[r2SCAN meta-GGA] YbU2ON2 (I4/mmm): volume = 14.4 Å³ per atom
[r2SCAN meta-GGA] Ba2AcBiO6 (I4/m): volume = 17.7 Å³ per atom
[r2SCAN+rVV10] Si16Sb8As30Te9 (P-3): volume = 26.6 Å³ per atom
[r2SCAN+U+rVV10] Ni2MnF6 (P42/mnm): volume = 11.7 Å³ per atom
[GGA-PBE] Ta4Cu3Al3Si2 (Pm): volume = 14.3 Å³ per atom
[PBE+U] Sr2NiIrO6 (C2/m): volume = 12.6 Å³ per atom
[r2SCAN+rVV10] HgB2O4 (P21/c): volume = 11.9 Å³ per atom
[r2SCAN meta-GGA] Na2BaP4O12 (P4/nbm): volume = 13.6 Å³ per atom
[r2SCAN meta-GGA] Gd2Pd2O5 (P42/m): volume = 12.8 Å³ per atom
[HSE06+D3] NOCl (Cm): volume = 19.5 Å³ per atom
[r2SCAN meta-GGA] PaHfRu2 (Fm-3m): volume = 18.5 Å³ per atom
[r2SCAN meta-GGA] Ag2PbS2 (P-3m1): volume = 22.3 Å³ per atom
[r2SCAN meta-GGA] LaOs2Al2B (P4/mmm): volume = 16.9 Å³ per atom
[r2SCAN+rVV10] BaSrAuN (Cmcm): volume = 24.9 Å³ per atom
[r2SCAN meta-GGA] BaAl2O4 (P212121): volume = 14.9 Å³ per atom; vs experimental value: BaAl2O4 (P6322): volume 14.82 Å³/atom (diffraction)
[HSE06 hybrid DFT] LiCuAl2Se4 (Pc): volume = 22.6 Å³ per atom
[r2SCAN meta-GGA] Mn2Bi3 (Ibam): volume = 26.2 Å³ per atom
[GGA-PBE] LuRu3B2 (P6/mmm): volume = 13.1 Å³ per atom; vs experimental value: volume 12.88 Å³/atom (diffraction)
[r2SCAN+rVV10] BaCaSb (P-62m): volume = 36.4 Å³ per atom
[r2SCAN meta-GGA] TcO(SO4)·H2O (C2): volume = 11.4 Å³ per atom
[r2SCAN meta-GGA] LiGd2MoO6 (P-1): volume = 12.9 Å³ per atom
[r2SCAN meta-GGA] Ba2EuSbO6 (R-3): volume = 15.4 Å³ per atom; vs experimental value: Ba2EuSbO6 (Fm-3m): volume 15.29 Å³/atom (diffraction)
[r2SCAN+U] KAgNi2F6 (Fm-3m): volume = 12.6 Å³ per atom
[r2SCAN+rVV10] Cs3NiO4 (P21/m): volume = 22.3 Å³ per atom